compound  symmetry  case  theory  remark  result  measured
RuRhAl2  P4/mmm  (110) surface, 6.3 Å film  LDA  doubtful  density of states within about 0.2 eV of the Fermi level 0.804 states/eV per atom  -
Co3 Ni1 O6  No. 146  -  SevenNet-l3i5 (machine-learned potential)  -  volume 9.1 Å³/atom  -
Bi2 Cd1 O6  No. 31  -  SCAN  doubtful: the gap is so narrow that the bands may be inverted  hole mass (harmonic mean over directions) 2.497 m_e  -
Heusler ScCu2In(110) surface  -  film thickness 4.5 Å  PBE  -  density of states within about 0.2 eV of the Fermi level 0.755 states/eV per atom  -
γ-TiCu(100) surface  No. 129  film thickness 10.9 Å  PBE  -  surface energy 2.00 J/m2  -
HfO2  P42/nmc  (100) surface, 9.0 Å film  SevenNet-l3i5 (machine-learned potential)  -  surface energy 1.40 J/m2  -
wurtzite aluminum arsenide(11-20) surface  -  film thickness 10.0 Å  PBE  doubtful: it includes the strain energy of another functional's geometry  surface energy 0.65 J/m2  -
Co1 Cs3 F6(110) surface  No. 225  film thickness 6.8 Å  PBE  not the ground state  distance between the film's outermost nuclei 4.969 Å  -
h-TiAl2  -  -  PBEsol  -  formation energy -0.44 eV/atom  -
titanium dioxide(B)  No. 12  (110) slab, film thickness 7.2 Å  r2SCAN  -  ionization energy 7.64 eV  TiO2 (P42/mnm): ionisation energy = 8 eV ((110) face)
F6 In1 Sc1(10-10) surface  No. 148  film thickness 8.1 Å  PBEsol  doubtful: the cells may differ in a second way, such as a distortion that only some of them made, so their differences needn't come from the stated change  distance between the film's outermost nuclei 9.763 Å  -
L10 iron platinum(110) surface  No. 123  film thickness 5.7 Å  PBEsol  -  net magnetic moment 1.77 μB/atom  -
sinoite (disilicon dinitride oxide)  -  -  PBE+D4  -  computed widest gap near the Fermi level 5.793 eV; computed gap between filled and empty levels 5.793 eV  -
Au5Sn  R32  In substituting for Sn, 1 in 4  PBEsol  -  substitution energy -0.10 eV  -
Al1 Ga2 O6 Sc1  No. 146  -  MACE-MPA-0 (machine-learned potential)  -  shear modulus (Hill average) 85.07 GPa; Young's modulus (Hill average) 222.2 GPa; highest zone-centre vibration of the computed cell 657.0 cm⁻¹; energy of mixing from AlGaO3 and ScGaO3 in the R3c structure 18.77 meV/atom; Poisson's ratio (Hill average) 0.306; longitudinal speed of sound in a polycrystal 7.781 km/s  -
periclase (magnesium oxide)  -  (001) slab, film thickness 12.7 Å  r2SCAN  -  electron affinity 1.24 eV  MgO (Fm-3m): electron affinity = 1 eV